Calculated properties

CaLa2Te3 in P-3m1, under +5.4% shear between [0001] and [1-100] / DFT-r2SCAN (remark: without LO-TO splitting) / highest-frequency Γ mode without LO–TO splitting: 198 1/cm
MgTiZn in P4/nmm, at the lattice parameters of MgHfZn / MACE-MPA-0 (machine-learned potential) (remark: doubtful: it relaxed to a cell whose proportions differ from the given one's by over 8%; without LO-TO splitting) / highest-frequency Γ mode without LO–TO splitting: 221 1/cm
gamma-silicon nitride in Fd-3m / non-SCC DFTB (tight binding) (remark: without LO-TO splitting) / highest-frequency Γ mode without LO–TO splitting: 804 1/cm [measured: Si3N4 (beta, P63/m): highest zone-centre phonon 1045 cm⁻¹ (ceramic, 300 K, micro-Raman)]
Ru3Sn2Si in Cmmm / DFT-PBEsol (remark: without LO-TO splitting) / highest-frequency Γ mode without LO–TO splitting: 341 1/cm
Na2PtS2 in Immm / DFT-PBEsol (remark: without LO-TO splitting) / highest-frequency Γ mode without LO–TO splitting: 354 1/cm
MnCo in P-6m2 / PET-OMAD-S (machine-learned potential) (remark: without LO-TO splitting) / highest-frequency Γ mode without LO–TO splitting: 297 1/cm
MgIrZn in Imma / DFT-PBEsol (remark: without LO-TO splitting) / highest-frequency Γ mode without LO–TO splitting: 330 1/cm
TaIr2Ni in P4/mmm / HSE12s (remark: without LO-TO splitting) / highest-frequency Γ mode without LO–TO splitting: 237 1/cm
SrGeS2 in R-3m / PET-OMat-S (machine-learned potential) (remark: without LO-TO splitting) / highest-frequency Γ mode without LO–TO splitting: 238 1/cm
Ba4Ir2Pt2C3N in Fmmm / DFT-r2SCAN (remark: without LO-TO splitting) / highest-frequency Γ mode without LO–TO splitting: 855 1/cm
Ba2HgCu in R3m / DFT-PBEsol (remark: without LO-TO splitting) / highest-frequency Γ mode without LO–TO splitting: 136 1/cm
Pb2HfTiO6 in Imm2, at 8 gigapascals / DFT-HSE06 (remark: without LO-TO splitting) / highest-frequency Γ mode without LO–TO splitting: 862 1/cm
HfRu4Pt in F-43m, at the lattice parameters of HfCo4Pt / DFT-PBEsol (remark: without LO-TO splitting) / highest-frequency Γ mode without LO–TO splitting: 491 1/cm
In3AlS6 in Cm, at the lattice parameters of In3AlSe6 / rVV10 (remark: without LO-TO splitting) / highest-frequency Γ mode without LO–TO splitting: 504 1/cm
Pb4CdS3Se2 in I4mm / MACE-MPA-0 (machine-learned potential) (remark: without LO-TO splitting) / highest-frequency Γ mode without LO–TO splitting: 225 1/cm
NiAgCu3 in Imm2, (001)-plane biaxial strain: -1.5% / DFT-r2SCAN (remark: without LO-TO splitting) / highest-frequency Γ mode without LO–TO splitting: 266 1/cm
AuCuGa2O4 in P-6m2 / MACE-MPA-0 (machine-learned potential) (remark: without LO-TO splitting) / highest-frequency Γ mode without LO–TO splitting: 638 1/cm
Sc2Mg in Cmcm / DFT-r2SCAN (remark: without LO-TO splitting) / highest-frequency Γ mode without LO–TO splitting: 264 1/cm
magnesium metasilicate in C2/m, (001)-plane biaxial strain: +1.6% / DFT-r2SCAN (remark: without LO-TO splitting) / highest-frequency Γ mode without LO–TO splitting: 1038 1/cm [measured: unstrained MgSiO3 (R-3): highest zone-centre phonon 802 cm⁻¹ (powder, 293 K, Raman spectroscopy)]
Ti2Sn3S7Se3 in P3m1 / rVV10 (remark: without LO-TO splitting) / highest-frequency Γ mode without LO–TO splitting: 341 1/cm
BeCdSi2P4 in I-4 / DFT-PBEsol (remark: without LO-TO splitting) / highest-frequency Γ mode without LO–TO splitting: 528 1/cm
C54 RuAl2 / DFT-PBEsol (remark: without LO-TO splitting) / highest-frequency Γ mode without LO–TO splitting: 470 1/cm
Pd4Mg3Al in I4/mmm / DFT-PBEsol (remark: without LO-TO splitting) / highest-frequency Γ mode without LO–TO splitting: 316 1/cm
Tl2SrPbBr6 in R3 / DFT-r2SCAN (remark: without LO-TO splitting) / highest-frequency Γ mode without LO–TO splitting: 146 1/cm